{"formula": "triclinic CuC4NH3I", "sg": "P-1", "expt.": "band gap 2.28 eV (powder, diffuse reflectance)", "xc": "HSE06+D3(BJ)", "calculated widest DOS gap near the Fermi level EF [eV]": 1.888, "calculated highest occupied to lowest unoccupied eigenvalue gap [eV]": 1.888}